| Compound | Space group | System | Theory | Calculated smallest direct gap [eV] | measured |
|---|---|---|---|---|---|
| Ba2ZrSnO6 | #12 | lattice parameters set to Pb2ZrSnO6 values | r2SCAN | 4.480 | unstrained BaZr0.5Sn0.5O3 (alloy, Pm-3m): band gap = 4.2 eV (UV-vis diffuse reflectance at room temperature) |
| magnesium telluride | #186 | +1% [11-20] uniaxial strain | HSE06@PBE | 3.220 | unstrained MgTe (F-43m): band gap = 3.6 eV |